WZ InP
functional: HSE
volume: 25.6 Å³ per atom
measured: InP (F-43m): volume = 25.03 Å³/atom (diffraction)

HfZr3O8 (C2/m)
functional: GGA-PBEsol
ΔH_f: -3.53 eV/atom